Calculated properties

Calculations on the (100) surface of TiTa2W2Mo4 (C2/m) (19.2 Å film) with PBEsol yield a mean density of states in a window of roughly ±0.2 eV centred on EF of 0.686 states/eV per atom.
With PBEsol, we obtain for the (101) surface of V5Si3 (I4/mcm) (10.4 Å film) a mean density of states in a window of roughly ±0.2 eV centred on EF of 0.765 states/eV per atom.
With PBEsol, we obtain for a (010) film of InAuZrTe3 (about 8 Å thick (on the ordered crystal's own axes)) a mean density of states in a window of roughly ±0.2 eV centred on EF of 0.125 states/eV per atom.
Calculations on the (101) face of tetragonal Au₄PtY₅ (P4/mmm) (3.5 Å slab) with r2SCAN yield a mean density of states in a window of roughly ±0.2 eV centred on EF of 1.315 states/eV per atom.
With PBEsol, we obtain for the (110) face of tetragonal AlMn₂Cr (P4/mmm) (8.0 Å slab) (remark: doubtful) a mean density of states in a window of roughly ±0.2 eV centred on EF of 0.877 states/eV per atom, a spin polarisation in the vicinity of the Fermi level of -41.32 % and a maximum local spin moment of 2.121 Bohr magnetons.
With r2SCAN, we obtain for the (111) face of cubic RhCa₂ (Fm3̄m) (15.7 Å slab) a mean density of states in a window of roughly ±0.2 eV centred on EF of 0.812 states/eV per atom.
With r2SCAN, we obtain for orthorhombic AlCo₂Tb₂ (Immm) (remark: doubtful) a mean density of states in a window of roughly ±0.2 eV centred on EF of 1.301 states/eV per atom, a spin polarisation in the vicinity of the Fermi level of -37.06 % and a maximum local spin moment of 6.041 Bohr magnetons. When it is measured, the ordered moment is 8.86 μB (for Tb, give or take 0.15, at 2 K, by neutron diffraction, on a polycrystal).
Calculations on the (110) face of tetragonal Cu₂AgPt (P4/mmm) (5.9 Å slab) with HSE06 (remark: doubtful) yield a mean density of states in a window of roughly ±0.2 eV centred on EF of 0.272 states/eV per atom.
Calculations on the (112̄0) face of hexagonal CuLuSi (P6₃/mmc) (6.1 Å slab) with r²SCAN+SOC yield a mean density of states in a window of roughly ±0.2 eV centred on EF of 0.776 states/eV per atom.
Calculations on the (100) surface of Ti4MoBi (C2/m) (14.3 Å film) with HSEsol yield a mean density of states in a window of roughly ±0.2 eV centred on EF of 0.568 states/eV per atom.
With PBEsol, we obtain for the (110) face of tetragonal AgAu₈ (I4/mmm) (18.3 Å slab) (remark: doubtful) a mean density of states in a window of roughly ±0.2 eV centred on EF of 0.255 states/eV per atom.
With PBEsol, we obtain for the (110) face of orthorhombic Ni₂Sc₃Mg₂ (Cmmm) (3.6 Å slab) a mean density of states in a window of roughly ±0.2 eV centred on EF of 1.357 states/eV per atom, a spin polarisation in the vicinity of the Fermi level of 13.14 % and a maximum local spin moment of 0.735 Bohr magnetons.
With r2SCAN, we obtain for the (100) face of orthorhombic Mo₂W₃V₃ (Immm) (7.7 Å slab) a mean density of states in a window of roughly ±0.2 eV centred on EF of 0.917 states/eV per atom.
With PBEsol, we obtain for orthorhombic InZn₂AgSr (Imm2) a mean density of states in a window of roughly ±0.2 eV centred on EF of 0.530 states/eV per atom.
Calculations on the (110) face of tetragonal CuPdHf (P4/mmm) (4.7 Å slab) with r2SCAN yield a mean density of states in a window of roughly ±0.2 eV centred on EF of 0.663 states/eV per atom.
Calculations on the (101̄1) face of rhombohedral Bi₄Rh₂Mg (R3̄m) (7.7 Å slab) with HSE06 yield a mean density of states in a window of roughly ±0.2 eV centred on EF of 0.476 states/eV per atom.
With optB88-vdW, we obtain for the (110) face of cubic AlAgAuY (F4̄3m) (7.1 Å slab) a mean density of states in a window of roughly ±0.2 eV centred on EF of 0.728 states/eV per atom.
Calculations on the (010) surface of Ti2VN3 (P21/m) (5.9 Å film) with optB88-vdW yield a mean density of states in a window of roughly ±0.2 eV centred on EF of 0.621 states/eV per atom.
Calculations on the (001) surface of YZn2Ge2 (Cmcm) (4.0 Å film) with HISS (remark: doubtful) yield a mean density of states in a window of roughly ±0.2 eV centred on EF of 0.281 states/eV per atom.
Calculations on the (001) surface of rock-salt CrN (Fm-3m) (4.1 Å film) with PBEsol+SOC (remark: not the ground state; doubtful) yield a mean density of states in a window of roughly ±0.2 eV centred on EF of 1.151 states/eV per atom and a maximum local spin moment of 1.304 Bohr magnetons.
With HSE06, we obtain for the (100) face of tetragonal BiY₄Te₃ (I4/mmm) (6.1 Å slab) (remark: doubtful) a mean density of states in a window of roughly ±0.2 eV centred on EF of 0.477 states/eV per atom.
With LDA, we obtain for the (010) face of monoclinic Al₂La₈Ge (C2/m) (7.8 Å slab) a mean density of states in a window of roughly ±0.2 eV centred on EF of 1.231 states/eV per atom.
Calculations on the (101̄0) face of rhombohedral AlZn₂Au₄Mg (R3̄m) (3.9 Å slab) with HSE06 yield a mean density of states in a window of roughly ±0.2 eV centred on EF of 0.259 states/eV per atom.
With LDA, we obtain for the (110) face of monoclinic Ir₃Se₂Te₄ (C2/m) (7.7 Å slab) a mean density of states in a window of roughly ±0.2 eV centred on EF of 0.585 states/eV per atom.